formula & space group & functional & atomic volume [Å3/atom] & expt. \\
\hline
Ge$_2$CO$_2$ & I$\bar{4}$m2 & PBE+D3(BJ) & 12 & - \\
chromium antimony trisulfide (CrSbS$_3$) & P3m1 & rev-vdW-DF2 & 23 & - \\
tetragonal zirconia & - & PET-OMat-S+D3(BJ) (machine-learned potential) & 11 & volume = 11.13 Å³/atom (diffraction) \\
Zn$_2$STe & R3m & GGA-PBEsol & 23 & - \\
NaCl-type aluminum arsenide & - & r²SCAN & 18 & AlAs (F-43m): volume = 22.67 Å³/atom (diffraction) \\
YAu$_4$In & F$\bar{4}$3m & PET-OMat-S (machine-learned potential) & 21 & - \\
TiTa & Cmmm & GGA-PBE & 18 & - \\
PbGe3SSeTe2 & Pmm2, No. 25 & GGA-PBE & 27 & - \\
NiCuAl$_2$ & P4/mmm & GGA-PBEsol & 12 & - \\
Hg2TeSe & P-4m2 & GGA-PBE & 34 & - \\
AlIn$_3$N$_4$ & P6$_3$mc & GGA-PBEsol & 14 & - \\
Al$_3$Co & Pm$\bar{3}$m & LDA & 13 & - \\